Calculated properties

| compound | symmetry | case | method | volume [Å³/atom] | lab value |
|---|---|---|---|---|---|
| norsethite BaMgC2O6 | R-3m, rhombohedral | relaxed from R-3m | MACE-MPA-0 (machine-learned potential) | 13 | volume = 12.21 Å³/atom (diffraction) |
| HfVTiO6 | P3m1 | - | LDA | 9 | - |
| CoRuGeSi | P4mm | - | GGA-PBEsol | 13 | - |
| 2H-zinc(II) sulfide | - | - | RPBE | 21 | volume = 19.81 Å³/atom (diffraction) |